First-principles data

crystal & symmetry & system & functional & remark & result & experimental value \\
\hline
GeSi$_{6}$C & R3m & external pressure of 15 GPa & DFT-PBEsol & - & lowest optical phonon at the zone centre (negative if imaginary) 50.45 cm⁻¹ & - \\
Ga4AlBP6 & P3m1 & - & DFT-r2SCAN & - & lattice constant a 3.762 Å; lattice constant c 18.51 Å; density 3.679 g/cm³; mean distance to the nearest neighbour 2.260 Å & - \\
KLiMgTe2 & P3m1 & - & DFT-PBEsol & - & static dielectric constant 8.1 & - \\
CdAg$_{2}$GeS$_{4}$ & I$\bar{4}$2m & - & DFT-HSE06 & - & calculated band gap 1.67 eV & CdAg2GeS4 (Pna21): band gap = 2.32 eV (UV/vis/NIR diffuse reflectance) \\
Al$_{4}$Ga$_{3}$P$_{7}$ & I$\bar{4}$m2 & - & DFT-r2SCAN & - & lowest optical phonon at the zone centre (negative if imaginary) 66.32 cm⁻¹; mean lattice thermal conductivity at 300 K 40.82 W/(m K); lattice thermal conductivity across the c axis at 300 K 49.44 W/(m K); mean lattice thermal conductivity at 300 K with a single isotope of each element 41.86 W/(m K) & - \\
Pt$_{2}$Ru$_{4}$MoTa & I4/mmm & - & DFT-PBEsol & - & density of states within about 0.2 eV of the Fermi level 0.604 states/eV per atom; shear modulus (Hill average) 192.3 GPa; Young's modulus (Hill average) 480.1 GPa; elastic constant C11 588.8 GPa; elastic constant C12 129.5 GPa; elastic constant C13 237.9 GPa & - \\
Y2CuGa & Fm-3m & - & DFT-HSE06 & - & elastic constant C44 47.30 GPa; Poisson's ratio (Hill average) 0.248; longitudinal speed of sound in a polycrystal 4.666 km/s; transverse speed of sound in a polycrystal 2.702 km/s; elastic Debye temperature 317.2 K & - \\
SnTi$_{3}$ & I4/mmm & - & DFT-r2SCAN & - & volume 17.9 Å³ per atom & - \\
CdCaSrAsSb & Cmc2$_{1}$ & under uniaxial strain of +2% in the [100] direction & DFT-HSE06 & - & longest distance from Sb to its first shell of neighbours 3.411 Å; mean transverse strain -0.649 % & - \\
PtAg & P4/nmm & - & SOGGA & - & volume 15.5 Å³ per atom & - \\
Cu$_{2}$Ca$_{2}$PAs & P$\bar{6}$m2 & under uniaxial strain of -1.6% in the [1$\bar{1}$00] direction & DFT-PBEsol & - & volume 18.4 Å³ per atom & - \\
Sb2ScAlO6 & R3m & - & DFT-HSE06 & - & calculated band gap 4.42 eV & - \\
AuV & P4/nmm & external pressure of 8 GPa & DFT-r2SCAN & without LO-TO splitting & highest zone-center phonon 304 cm⁻¹ & - \\
SnSe$_{2}$ (stannic selenide) & Fd$\bar{3}$m & - & DFT (LDA) & doubtful: it includes the strain energy of another functional's geometry & energy relative to the octahedral (1T) structure 10.13 meV/atom & - \\
ordered Ba$_{0.5}$Sr$_{0.5}$Mg & P4/mmm & - & MACE-MPA-0 (machine-learned potential) & - & volume 38.7 Å³ per atom & - \\
Pt$_{2}$Zr & Immm & - & DFT-r2SCAN & - & density 15.25 g/cm³; mean distance to the nearest neighbour 2.802 Å; lattice constant a 3.475 Å; lattice constant b 3.477 Å; lattice constant c 8.678 Å; mean distance from the Zr site to its 12 nearest neighbours 2.954 Å & - \\